Simulation summary

At the r2SCAN+SOC level, Li₂BaTiSe₄ in #121 shows a r2SCAN gap with the coupling of 1.86 eV.

According to r2SCAN+SOC, C₁₅H₁₇N₃ in #2 has a r2SCAN gap with the coupling of 2.66 eV.

According to r2SCAN+SOC, K4ZrO4 in P-1 has a r2SCAN gap with the coupling of 3.49 eV.

Experimentally, Li3GaN2 (Ia-3) has an optical gap of 4.15 eV (Li3AlN2 type, 298 K, optical absorbance and photoacoustic). At the r2SCAN+SOC level, Li3GaN2 in Ia-3 shows a r2SCAN gap with the coupling of 3.07 eV.

According to r2SCAN+SOC, BaPtWO₆ in #149 has a r2SCAN gap with the coupling of 1.86 eV.

At the r2SCAN+SOC level, NaCu₃O₂ in #72 shows a r2SCAN gap with the coupling of 1.14 eV.

At the r2SCAN+SOC level, C₉H₁₀Br₂N₂O₃ in #2 shows a r2SCAN gap with the coupling of 3.44 eV.

According to r2SCAN+SOC, C8H20Br2N2 in P21/c has a r2SCAN gap with the coupling of 5.39 eV.

According to r2SCAN+SOC, CsRbGeSe₂S in #12 has a r2SCAN gap with the coupling of 2.28 eV.

At the r2SCAN+SOC level, KYZnCl₆ in #163 shows a r2SCAN gap with the coupling of 5.02 eV.

According to r2SCAN+SOC, SrNb₆O₁₆ in #38 has a r2SCAN gap with the coupling of 2.19 eV.

According to r2SCAN+SOC, In2Te2S in I41md has a r2SCAN gap with the coupling of 1.44 eV.

Experimentally, MgZn2O3 (alloy, P63mc) has a band gap of 3.99 eV (film, optical transmission). At the r2SCAN+SOC level, MgZn₂O₃ in #44 shows a r2SCAN gap with the coupling of 1.98 eV.

According to r2SCAN+SOC, (NH₄)₂In₂B₂P₄O₁₆(OH)₂ in #2 has a r2SCAN gap with the coupling of 5.11 eV.

According to r2SCAN+SOC, K₂TlYO₄ in #10 has a r2SCAN gap with the coupling of 1.82 eV.

At the r2SCAN+SOC level, itsiite (Ba₂CaSi₄B₂O₁₄) shows a r2SCAN gap with the coupling of 5.53 eV.

According to r2SCAN+SOC, Rb2PbO3 in Cmc21 has a r2SCAN gap with the coupling of 1.89 eV.

According to r2SCAN+SOC, TlSnF₇ in #14 has a r2SCAN gap with the coupling of 2.90 eV.

According to r2SCAN+SOC, Fr₂MgF₄ in #139 has a r2SCAN gap with the coupling of 6.23 eV.

At the r2SCAN+SOC level, NaBa₃BiO₆ in #167 shows a r2SCAN gap with the coupling of 2.57 eV.

According to r2SCAN+SOC, Pb₆Sb₂O₁₃ in #44 has a r2SCAN gap with the coupling of 1.54 eV.

According to r2SCAN+SOC, Na₆W₆O₁₉(SeO₃)₂ in #5 has a r2SCAN gap with the coupling of 2.49 eV.

According to r2SCAN+SOC, Na₇BiO₆ in #12 has a r2SCAN gap with the coupling of 1.78 eV.

According to r2SCAN+SOC, Mg₂ZnAsN in #123 has a r2SCAN gap with the coupling of 0.22 eV.